First-principles data

SevenNet-l3i5 (machine-learned potential) predicts that RhNi4 [I4/mmm] (-1% biaxial strain in the (001) plane) has a volume of 11.6 Å³ per atom.
HISS gives ScNaSnS4 [No. 74] a volume of 23.1 Å³ per atom.
optB88-vdW predicts that Pt5Cu3 [No. 123] has a volume of 14.5 Å³ per atom.
HSE06 predicts that Hf3Co6B3Si2Ge [No. 42] ((001) plane strained biaxially by -1.5%) has a volume of 11.4 Å³ per atom.
As measured, PuS (Fm-3m) has a volume of 21.27 Å³/atom (diffraction). PBEsol gives plutonium monosulphide [No. 194] (starting from the wurtzite structure) a volume of 25.7 Å³ per atom.
vdW-DF3-opt2 predicts that Sn2TiO4 [No. 135] has a volume of 15.5 Å³ per atom.
r2SCAN gives YLuO3 [No. 62] ((100) plane strained biaxially by +3%) a volume of 14.1 Å³ per atom.
SevenNet-l3i5 (machine-learned potential) gives TiNbMo3Al3 [No. 25] a volume of 16.1 Å³ per atom.
r2SCAN predicts that Ni2CuAl5 [No. 44] has a volume of 13.1 Å³ per atom.
Experiment gives AuZn (Pm-3m) a volume of 15.58 Å³/atom (diffraction). HSE06 gives AuZn [No. 11] a volume of 15.9 Å³ per atom.
PBEsol gives MgZn3Hg2Te6 [No. 5] a volume of 30.9 Å³ per atom.
PET-OMat-S (machine-learned potential) gives La4Zr3TiBi2Sb2 [C2] a volume of 28.4 Å³ per atom.
r2SCAN gives YGa3 [No. 221] a volume of 19.1 Å³ per atom.
LDA gives Pb4SSe2Te [No. 99] a volume of 28.8 Å³ per atom.
HSE06 gives Al5SeS4 [Immm] a volume of 17.6 Å³ per atom.
When CBr2Se4 (Pna21) is measured, the volume is 26.82 Å³/atom (diffraction). rVV10 gives CBr2Se4 [Pna21] a volume of 27.0 Å³ per atom.